1. ZnGaSnBi3 (Imm2, orthorhombic), strained +2.25% in shear between [001] and [100]: r²SCAN average nearest-neighbor distance 2.766 angstrom, d_min(Zn–first shell) 2.708 angstrom, maximum first-shell bond length around zinc 2.729 angstrom
2. Ti2CoCuAl4 (R-3m, rhombohedral), +0.5% (11-20) biaxial strain: EAM (force field) energy difference ΔE with respect to the unstrained lattice 0.170 meV per atom, average in-plane stress (σ_xx + σ_yy)/2 (tensile > 0) 0.358 GPa
3. lithium orthovanadate (P2/c, monoclinic), using the Li3NbO4 cell parameters: HSE average nearest-neighbor distance 1.876 angstrom, average distance from the V site to its 6 nearest neighbors 1.934 angstrom
4. CdGePAs (Pc, monoclinic): HSE cell volume per atom 23.8 Å3/atom
5. LiLuRhSb (F-43m, cubic): GGA-PBEsol calculated minimum direct band gap 0.956 eV
6. Mg3Nb2O8 (C2/m, monoclinic), uniaxially strained by -2% along [100]: HSE E_onset (α = 10 μm⁻¹) 6.391 eV, 589 nm reflectivity 9.927 %, refractive index at 589 nm 1.920, optical extinction coefficient at a wavelength of 589 nm 0.000, refractive index at 193 nm 2.689, optical extinction coefficient at a wavelength of 193 nm 0.169
7. ordered LaP0.5As0.5 (P4/mmm, tetragonal): r²SCAN incompressibility 73 GPa
8. KInMo2O8 (P-3m1, trigonal): optB88-vdW (remark: doubtful) harmonic average of the effective mass of holes over crystal directions 2.955 mₑ
9. K3Mg2F7 (I4/mmm, tetragonal), -3% (001) biaxial strain, out-of-plane dimension fixed: r2SCAN0 calculated minimum direct band gap 10.91 eV
10. barium hexafluorostannate (Fm-3m, cubic), +1.6% (111) biaxial strain: r²SCAN energy difference ΔE with respect to the unstrained lattice 0.687 meV per atom, average in-plane stress (σ_xx + σ_yy)/2 (tensile > 0) 0.322 GPa
11. hexagonal WO3 (P6/mmm): HSE CBM effective mass 0.28 mₑ; vs measured: WO3 (P21/c): electron mass 0.9 m_e (298 K, approximate value)
12. Ag3PTe4 (P-43m, cubic): MACE-MPA-0 (machine-learned potential) aggregate compressional wave velocity V_P 2.815 km/s, polycrystalline shear wave velocity 1.266 km/s, θ_D from the mean sound velocity 134.7 K
13. Zr2RuGe2 (P4/mbm, tetragonal), uniaxially strained by +1% along [110]: vdW-DF2 DOS within ~0.2 eV of E_F 0.344 states/eV per atom
14. C3H3ClN2O3 (P21/m, monoclinic): HSE12+SOC CBM effective mass 3.56 mₑ
15. MnV5B8 (C2, monoclinic): GGA-PBEsol net spin moment 0.09 Bohr magnetons per atom
16. VPt3 (Pm-3m): r2SCAN+rVV10 formation energy -0.52 eV atom⁻¹; vs measured: VPt3 (I4/mmm): formation enthalpy -110 kJ/mol (direct synthesis calorimetry at 1473 K)
17. MoCrSb4 (Cm, monoclinic), +2.4% (001) biaxial strain: GGA-PBEsol DOS within ~0.4 eV of E_F 0.550 states/eV per atom, largest on-site spin moment 2.124 μ_B, energy difference ΔE with respect to the unstrained lattice 11.94 meV per atom, average in-plane stress (σ_xx + σ_yy)/2 (tensile > 0) 3.696 GPa
18. SrPdSn3 (I4mm, tetragonal): HSE12 DOS within ~0.2 eV of E_F 0.240 states/eV per atom, shear modulus (VRH average) 25.10 GPa, Young's modulus E in the Hill approximation 66.67 GPa, C11 95.75 GPa, C12 41.89 GPa, C13 54.53 GPa
19. Hf2SnS4Se2 (P-3m1, trigonal): rev-vdW-DF2 cell volume per atom 23.5 Å3/atom
20. Mg3BN3 (P4/mmm), +0.75% biaxial strain in the (100) plane: M11 calculated minimum direct band gap 6.474 eV
21. potassium niobate (Pm-3m, cubic), uniaxial [001] strain of +3%, laterally clamped: HSE (remark: doubtful: two programs disagree under PBEsol) optical extinction coefficient at a wavelength of 193 nm 1.481
22. BaCuSO (Pmmm), +1.5% uniaxial strain along [001], other dimensions held: r2SCAN+D3(BJ)-ATM DOS within ~0.2 eV of E_F 0.384 states/eV per atom, mean magnitude of the group velocity on the Fermi surface 4.512 10⁵ m/s
23. BaAg2PbSSe3 (Cm): SCAN 589 nm reflectivity 20.34 %, refractive index at 589 nm 2.325, optical extinction coefficient at a wavelength of 589 nm 0.787, refractive index at 193 nm 1.660, optical extinction coefficient at a wavelength of 193 nm 1.671
24. Mg2RhIn (Cmcm, orthorhombic): r²SCAN DOS within ~0.2 eV of E_F 0.407 states/eV per atom